DFT results

At the r²SCAN, of the electrons alone, at long wavelengths level, Sc₂Si₄O₁₁ in C2/c shows a birefringence Δn of 0.055 and a refractive index (RI) of 1.762.

At the r2SCAN level, Pr2SnSb4 in Immm shows an E_form of -0.74 eV atom⁻¹.

At the HSE06 level, Mg₆Se₅S in C2/m shows a calculated Eg^dir of 2.89 eV.

According to linear response in r²SCAN, Zr₂Mo₂C₃ in C2/m (spin-orbit: if heavy) has a λe-ph of 0.50.

According to HSE06, AgIn₂AsTe₂ in I4̄m2 has a calculated Eg^dir of 0.52 eV.

According to r2SCAN, BaCu₂O₄ in Cmmm has a net magnetic moment μ of 0.00 μB/atom.

At the r2SCAN level, NiBeSi in P4/nmm shows a net magnetic moment μ of 0.00 μB/atom.

According to an optimally tuned hybrid (PBE-based), HfSnO₄ in P2₁2₁2 has a tuned amount of Fock exchange in the short range of 25.5 % and a Wannier spread Ω of the orbital used for tuning of 0.95 Å².

According to an independent-particle absorption spectrum (r²SCAN, shifted to HSE06's gap), TaW2TcS8 in Cmcm has a calculated absorption onset offset E_onset − Eg of 0.89 eV, a birefringence Δn at 589 nm of 1.233 and an index of refraction at 589 nm of 4.04.

At the r2SCAN level, Mg₁₃O₁₂(O₂) in R3̄ shows an average volume per atom of 9.4 Å³ per atom.

At the r2SCAN level, CsHgCl₃ in Pnma shows an average volume per atom of 34.9 Å³ per atom. Experiment gives CsHgCl3 (P21/c) a volume of 31.11 Å³/atom (diffraction).

According to Eliashberg theory (on r²SCAN's linear response, with PBEsol's spin-orbit correction), TiTa₄B₁₀ in P6/mmm (spin-orbit: if heavy) has an isotropic Eliashberg Tc (r2SCAN, SOC-corrected where applicable) of 6.0 K, a r2SCAN superconducting critical temperature from the anisotropic Eliashberg equations with any spin–orbit coupling (SOC) correction applied of 6.6 K, a λe-ph of 0.66, a logarithmic average phonon frequency ω_log of 27.5 meV, a γ (r2SCAN, with SOC correction if any) of 15.85 mJ/(mol K²) and a clean-limit London penetration depth (r2SCAN, with any spin-orbit correction) of 35 nm.

According to G₀W₀@r²SCAN, SrHg₃Ti₄O₁₂ in R3̄ has a calculated smallest vertical QP gap minus fundamental QP gap (G₀W₀ without e–h interaction) of 0.00 eV.

According to r²SCAN+DMFT at 600 K, paramagnetic, with an assumed rate for phonons, Ba₂Ru₃O₉ in I23 (double counting: following, bands: r2scan, kelvin: 600) has a ρ(T = 600 K) calculated within DMFT of 361 μΩ·cm.

According to r²SCAN's bands fitted to HSE06's (with spin-orbit coupling), Se₂S in P2/c (temperature: 900, bands: hse06, carriers: electrons, doping: 19) has a HSE06 band gap of the underlying bands, including spin–orbit coupling of 1.95 eV.

At the phonons alone in PBEsol, with the spins held in order, at 300 K level, Co₂Pt₃ in I4/mmm shows a phonon-limited electron MFP at room temperature of 31.8 nm and a resistivity due to electron-phonon scattering at room temperature of 4.26 μΩ·cm.

At the r²SCAN+rVV10 level, SiO₂ in C2/m shows a net magnetic moment μ of 0.00 μB/atom.

According to rev-vdW-DF2, Y3C12Se2 in P-3m1 has an average volume per atom of 12.8 Å³ per atom.

According to r²SCAN+rVV10, OsAs₂P₂ in P2₁/c has a D_calc of 7.86 g/cm³, a signed distance to the hull of all other phases (positive above) of 100 meV atom⁻¹ and a cohesive energy of 4.63 eV atom⁻¹.

According to the Bethe-Salpeter equation (on r²SCAN's bands), Rb₇Na₃Er₄GeF₂₄ in R3 (gap: G0W0) has an Eb^BSE (lowest singlet exciton) of 1.923 eV, a total oscillator strength of the first bright excitonic transition of 1.72 per nm³, a first bright exciton's oscillator strength in its most strongly absorbed polarisation of 2.6 per nm³ and an energy of the lowest singlet exciton relative to the lowest triplet of 1708.6 meV.

According to r2SCAN, Ca₇YPd₈ in Pmm2 has a D_calc of 5.51 g/cm³, a signed distance to the hull of all other phases (positive above) of 6 meV atom⁻¹ and a cohesive energy of 3.93 eV atom⁻¹.

According to r2SCAN, CuZnVO4(OH) in P212121 (remark: the magnetic order is undecided) has a maximum on-site magnetic moment of 0.68 μ_B, a saturation magnetization of 0.12 T and a magnetic energy difference ΔE = E_other − EFM (lowest-energy other order) of 0.1 meV per magnetic atom.

At the HSE06 level, Cu2GeSe3 in Pnma shows an average volume per atom of 22.6 Å³ per atom. Experiment gives Cu2GeSe3 (Cc) a volume of 21.48 Å³/atom (293 K, diffraction).

According to r2SCAN, Cr₃Mo₈N₁₂ in P3̄1m has an elastic shear modulus of 218 GPa and a Young modulus of 532 GPa.

At the r2SCAN level, TiN in P6₃/mmc shows an E_form of -1.91 eV atom⁻¹. In experiments on TiN (rock-salt (B1), Fm-3m), the formation enthalpy is -338 kJ/mol, or -1.75 eV/atom (293 K).

At the Boltzmann equation in r²SCAN+U level, V₂SiO₅ in Fddd (remark: without scattering by spins) shows a lattice thermal conductivity anisotropy κ_max/κ_min at room temperature (r2SCAN+U, BTE) of 2.47, a lowest directional κL at room temperature (r2SCAN+U, phonon BTE) of 6.87 W m-1 K-1 and an average κ_lat (r2SCAN+U, 300 K) of 13.2 W m-1 K-1.

According to r²SCAN+U, Pt2TiO6 in C2/m (temperature: 300) has a phonon thermal conductivity in the c direction at room temperature from the BTE with r2SCAN+U force constants of 13.89 W m-1 K-1.

At the HSE06 level, Rb₆ZnTl₆Sn₆ in R3̄ shows a calculated Eg^dir of 0.65 eV and a calculated fundamental gap including spin–orbit effects of 0.70 eV.

According to r2SCAN, In₃S₄(0001) surface in R3̄m has an E_vac − EF of 5.28 eV.

At the Boltzmann equation in r²SCAN level, SrMnO3 in Pm-3m (temperature: 300) (remark: without scattering by spins) shows a mean phonon thermal conductivity at room temperature calculated with the r2SCAN functional of 9.84 W m-1 K-1, a lowest directional κL at room temperature (r2SCAN, phonon BTE) of 9.84 W m-1 K-1 and a ratio of maximum to minimum directional lattice thermal conductivity at room temperature from the Boltzmann transport equation with the r2SCAN functional of 1.00.

According to Boltzmann equation in PET-MAD, on a structure that the potential relaxed and DFT didn't, CuPd₃O₄ in Pnnm (temperature: 300) has a mean phonon thermal conductivity κph at room temperature from the Peierls-Boltzmann equation with a learned interatomic potential of 35.72 W m-1 K-1, a largest principal value of the lattice thermal conductivity tensor at room temperature (machine learning interatomic potential, phonon BTE) of 39.41 W m-1 K-1, a smallest eigenvalue of κ_lat (ML potential, phonon BTE, T = 300 K) of 32.59 W m-1 K-1, a ratio of maximum to minimum directional lattice thermal conductivity at room temperature from the Boltzmann transport equation with a machine learning interatomic potential of 1.21, an orientation-averaged phonon thermal conductivity at room temperature excluding phonon-isotope scattering (BTE with MLIP force constants) of 37.94 W m-1 K-1 and a MLIP-BTE average phonon linewidth normalized by frequency at room temperature of 0.64 %.

At the r²SCAN+rVV10 level, InSnSiAs(011̄5) surface in R3m (remark: may be polar) shows a γ_surf of 1.02 J m⁻².